Compound & Space group & System & lab value & Theory & Remark & Result \\
\hline
VCr$_3$Ru$_4$Pt$_3$Be$_3$ & Pmm2 & - & - & DFT-r2SCAN & - & shear modulus of elasticity 97 GPa; elastic modulus (E) 253 GPa \\
lead gold scandium oxide PbAuScO$_5$ & P2$_1$2$_1$2$_1$ & spin polarization neglected & - & r2SCAN+rVV10 & - & enthalpy of formation -1.68 eV atom⁻¹ \\
Pd5As3 & Pmm2 & - & - & r2SCAN+rVV10 & - & crystallographic density D$_x$ 9.67 g/cc; signed distance to the hull of all other phases (positive above) 57 meV atom⁻¹; cohesive energy of the solid 4.25 eV atom⁻¹; electronic density of states at the Fermi level N(E$_F$) 0.52 per eV per atom \\
K12Ti13Te26 & R-3 & - & - & DFT-PBEsol & the magnetic order is undecided & maximum on-site magnetic moment 0.81 Bohr magnetons; net magnetization 0.09 T; modulus of the electron spin polarization P(E$_F$) 58 %; lowest energy among non-FM spin configurations, referenced to FM 0.0 meV per magnetic atom \\
Ti9Fe2Ru18B8 & P4/mbm & - & - & DFT-r2SCAN & - & spin-spiral energy gain over the lowest collinear state 0.0 meV per magnetic atom; angle away from parallel or antiparallel alignment for the spiral's nearest rotating spins 0.00 °; spin rotation per unit length along the spiral propagation direction 0 ° per nm \\
Sr3YFeN4 & P21/m & - & - & DFT-r2SCAN & - & enthalpy of formation -0.94 eV atom⁻¹ \\
Ba3Fe4Zn2As4P2 & I4/mmm & pair: As P & - & PET-OMATPES, in a cluster expansion on structures that the potential relaxed and DFT didn't & from a poor fit and not scaled to DFT & ordering energy from an MLIP-based cluster expansion, scaled to DFT -7 meV atom⁻¹ \\
TaMnFe3Ge & P63mc & (10-10) surface & - & r2SCAN+rVV10 & - & surface energy 2.51 J m-2 \\
gallium aluminum vanadium oxide GaAl$_2$V$_3$O$_{12}$ & C2 & - & - & DFT-HSE06 & - & enthalpy of formation -2.56 eV atom⁻¹ \\
La$_2$SiN$_2$S$_2$ & P2$_1$ & - & - & r2SCAN+rVV10 & - & volume per atom 20.8 Å3/atom \\
titanium tungsten oxide Ti$_2$WO$_7$ & P1 & spin polarization neglected & - & r2SCAN+rVV10 & - & enthalpy of formation -2.90 eV atom⁻¹ \\
TiNiGe & R3m & - & TiNiGe (NiTiSi type, Pnma): density = 7.11 g/cm³ (293 K, X-ray density, X-ray diffraction) & DFT-r2SCAN & - & crystallographic density D$_x$ 6.86 g/cc; cohesive energy of the solid 5.12 eV atom⁻¹; electronic density of states at the Fermi level N(E$_F$) 0.089 per eV per atom \\
potassium lithium tin nitride K$_4$LiSn$_2$N$_3$ & P2$_1$2$_1$2$_1$ & - & - & DFT-r2SCAN & - & volume per atom 28.6 Å3/atom \\
magnesium zinc oxide MgZn$_3$O$_4$ & Pm$\bar{3}$m & - & MgZn3O4 (alloy, P63mc): band gap = 3.83 eV (film, optical absorption) & DFT-HSE06 & - & theoretical electronic band gap 3.05 eV \\
Se$_2$S & C2 & - & - & diffusion Monte Carlo on cohesion (with LDA's fixed nodes) & - & DMC cohesive energy 2.54 eV atom⁻¹ \\
gold aluminum phosphide Au$_6$AlP$_3$ & P$\bar{3}$m1 & - & - & r2SCAN+rVV10 & - & theoretical electronic band gap 0.00 eV \\
barium nickel carbide BaNiC & I4/mmm & - & - & DFT-r2SCAN & - & magnetization M 0.00 Bohr magnetons per atom \\
La$_6$Ni$_{23}$ intermetallic & Fm$\bar{3}$m & (100) surface & - & DFT-r2SCAN & - & surface energy 1.37 J m-2 \\
BaLaSn2N3 & R-3m & - & - & DFT-r2SCAN & - & volume per atom 20.8 Å3/atom \\
La$_3$NiBSe$_7$ & P6$_3$ & - & - & DFT-r2SCAN & - & theoretical electronic band gap 1.16 eV \\
iridium trioxide (IrO$_3$) & Fd$\bar{3}$m & (110) surface & - & DFT-r2SCAN & - & surface energy 0.61 J m-2 \\
MgRu & C2221 & - & - & DFT-r2SCAN & - & crystallographic density D$_x$ 6.54 g/cc; signed distance to the hull of all other phases (positive above) 67 meV atom⁻¹; cohesive energy of the solid 4.05 eV atom⁻¹; electronic density of states at the Fermi level N(E$_F$) 0.53 per eV per atom \\
ramsdellite manganese dioxide & - & - & density = 4.874 g/cm³ (ramsdellite, from unit cell) & r2SCAN+U & - & crystallographic density D$_x$ 4.83 g/cc; signed distance to the hull of all other phases (positive above) -67 meV atom⁻¹ \\
FeIn$_2$SiSe$_6$ & P$\bar{4}$ & - & - & r2SCAN+rVV10 & - & volume per atom 26.6 Å3/atom \\
niobium molybdenum oxide NbMoO$_2$ & Pmn2$_1$ & - & - & DFT-r2SCAN & - & theoretical electronic band gap 0.00 eV \\
copper manganese hafnium sulfide Cu$_2$MnHfS$_4$ & C2/c & - & - & r2SCAN+rVV10 & - & magnetization M 0.00 Bohr magnetons per atom \\
Ca$_4$Lu$_2$Mn$_3$Al$_9$ intermetallic & C2 & - & - & DFT-r2SCAN & - & shear modulus of elasticity 49 GPa; elastic modulus (E) 117 GPa \\
NaCaFeO$_2$F$_2$ & P4/nmm & - & - & r2SCAN+U & - & incompressibility 97 GPa \\
nickel nitride Ni$_9$N & R3 & - & - & DFT-r2SCAN & - & volume per atom 10.2 Å3/atom \\
iron silver selenide Fe$_5$AgSe$_2$ & P4mm & - & - & r2SCAN+rVV10 & - & crystallographic density D$_x$ 6.52 g/cc; signed distance to the hull of all other phases (positive above) 121 meV atom⁻¹; cohesive energy of the solid 4.22 eV atom⁻¹; electronic density of states at the Fermi level N(E$_F$) 0.58 per eV per atom \\
Fe5BeB2 & I4/mcm & - & - & DFT-r2SCAN & - & crystallographic density D$_x$ 6.94 g/cc; signed distance to the hull of all other phases (positive above) -2 meV atom⁻¹; cohesive energy of the solid 5.17 eV atom⁻¹; electronic density of states at the Fermi level N(E$_F$) 0.39 per eV per atom \\
silver gold silicide Ag$_5$Au$_3$Si$_2$ & P4/mmm & - & - & DFT-r2SCAN & - & crystallographic density D$_x$ 11.36 g/cc; signed distance to the hull of all other phases (positive above) 171 meV atom⁻¹; cohesive energy of the solid 3.28 eV atom⁻¹; electronic density of states at the Fermi level N(E$_F$) 0.35 per eV per atom \\